First-principles data

- calcium cadmium arsenide (CaCd₂As₂) (space group #164), -1.5% (0001) biaxial strain: SevenNet-0 (machine-learned potential) (remark: without LO-TO splitting) highest zone-center phonon 162 cm⁻¹
- HfNbN2 (space group P3m1): MACE-MPA-0 (machine-learned potential) (remark: doubtful: it relaxed to a cell whose proportions differ from the given one's by over 8%; without LO-TO splitting) highest zone-center phonon 469 cm⁻¹
- HfSiC2 (space group R3m): PET-OMat-S (machine-learned potential) (remark: without LO-TO splitting) highest zone-center phonon 763 cm⁻¹
- wurtzite CdS (space group P63mc), -0.8% biaxial strain in the (0001) plane: PET-MAD-S 1.6+D3(BJ) (machine-learned potential) (remark: without LO-TO splitting) highest zone-center phonon 310 cm⁻¹; vs measured: CdS (F-43m): highest zone-centre phonon = 246 cm⁻¹ (film, 4.1 nm, 100 K, in situ resonant Raman)